DFT results

Task: estimate the r²SCAN result for La2Ir3PdSn4 (P-4m2).
Answer: atomic volume 22 Å³ per atom

Task: estimate the r²SCAN result for Sc2ZrGaO (P4/mmm).
Answer: atomic volume 17 Å³ per atom

Q: What does r²SCAN give for Ti5MnRu4 (P4/mmm)?
A: The atomic volume is 14 Å³ per atom.

Q: What does r²SCAN give for CrMn2Fe (P4/mmm)?
A: The atomic volume is 12 Å³ per atom.

Q: What does r²SCAN give for Ca3ZnGe2 (Pnma)?
A: The atomic volume is 25 Å³ per atom.

Q: What does r2SCAN+U give for YMn2PaO8 (C2)?
A: The atomic volume is 11 Å³ per atom.

Q: What does r²SCAN give for Y5Zn4In (P4/mmm)?
A: The atomic volume is 23 Å³ per atom.

Q: What does r2SCAN+rVV10 give for C16H22F4I2N2 (P-1)?
A: The atomic volume is 10 Å³ per atom.
Experimentally, it has a volume of 10.30 Å³/atom (293 K, diffraction).